Computed values

Crystal & Symmetry & System & Functional & Remark & Result & experiment \\
\hline
Y2Sc3N5 & C2/m & (100) surface, 14.2 Å film & PBEsol & - & ionization potential 3.12 eV & - \\
PbSe & Cmcm & free-standing 2D crystal, 4 layers thick & LDA & - & calculated smallest direct gap 0.818 eV & bulk PbSe (rocksalt, Fm-3m): smallest direct gap = 0.29 eV (300 K) \\
BaPSe3 & P21/c & (010) surface, 16.3 Å film & PBE+D3 & - & work function 4.32 eV & - \\
Na3O3Sb & I-43m & - & PBEsol & - & energy of formation -1.56 eV per atom & - \\
SSe5Sn3 & - & free-standing 2D crystal & PBEsol & doubtful & ionization potential 5.96 eV & - \\
2H-S2Sn & P-3m1 & free-standing 2D crystal, 4 layers thick & PBE0@PBE & - & electron affinity 4.84 eV & S2Sn (P-3m1): electron affinity = 4.16 eV (single crystal, 300 K, slight surface contamination, possible band bending, XPS and IPES) \\
NiRu & R-3m & (10-10) surface, 3.8 Å thick film & PW91 & - & density of states within about 0.2 eV of the Fermi level 2.147 states/eV per atom & - \\
SSeW & P-3m1 & - & LDA & - & calculated band gap 0.67 eV & SSeW (P3m1): optical gap = 1.9 eV (film, 1 layer, 0 K, photoluminescence) \\
As2Ga5PSb2 & R3m & (11-20) surface, 4.1 Å thick film & PBEsol & - & electron affinity 3.80 eV & - \\
dhcp Pd & - & (10-10) surface, 9.5 Å thick film & r2SCAN+rVV10 & - & density of states within about 0.2 eV of the Fermi level 2.036 states/eV per atom & - \\
CsI3 & Pnma & (001) surface, 10.5 Å thick film & r²SCAN & - & calculated band gap 2.17 eV & bulk CsI3 (Pnma): band gap = 1.79 eV (single crystal) \\
B2 MnPd & - & Zn-for-Pd substitution, 1 out of 16 & PBEsol & - & density of states within about 0.4 eV of the Fermi level 0.629 states/eV per atom; net spin moment of the cell 0.000 μB; largest spin moment on one atom 3.765 μB & - \\
ZrSiS & P4/nmm & (100) surface, 8.8 Å film & HSE06 & - & work function 4.45 eV & - \\
ordered NaCl0.6Br0.4 & C2/m & (100) surface, 18.2 Å thick film & PBEsol & - & electron affinity 2.03 eV & - \\
wurtzite InP & - & (10-10) surface, 10.8 Å thick film & PET-OMAD-S (machine-learned potential) & - & surface energy 0.61 J/m² & InP (F-43m): surface energy = 0.86 J/m² ((110) face, fracture surface energy) \\
KO4Cl & - & (001) film, about 7 Å thick, with Se for the outermost O & LAK & - & electron affinity 4.43 eV & - \\
BaS3Ti & Pm-3m & - & r²SCAN & - & lattice constant a 4.820 Å; density 4.173 g/cm³; mean distance to the nearest neighbour 2.610 Å; mean distance from S to its 2 nearest neighbours 2.410 Å & - \\
Cu2Cd3Sn3O8 & C2 & Al substituting for Sn (site 2 of 2), 1 in 6 & r2SCAN+D3(BJ) & - & substitution energy -2.24 eV & - \\
AlGaN6Y4 & R3 & - & PET-OMat-S+D3(BJ) (machine-learned potential) & - & bulk modulus 124 GPa & - \\
wurtzite CdTe & P63mc & neutral Te vacancy, 36-atom cell, Cd-rich & MACE-MPA-0 (machine-learned potential) & - & defect formation energy 1.63 eV & - \\
rock-salt SnTe & Fm-3m & (001) surface, 9.4 Å film & PBEsol & - & ionization potential 4.12 eV & - \\
ordered W0.8Mo0.2 & - & (100) surface slab, ~13 Å thick ({211} of the parent cubic lattice), outermost W replaced by Co & PBEsol & - & work function 4.96 eV & - \\
zincblende InN & - & (110) surface, 7.1 Å thick film & PBEsol & - & surface energy 1.45 J/m² & - \\
AsP & - & free-standing 2D crystal & r2SCAN+rVV10 & - & electron affinity 3.97 eV & - \\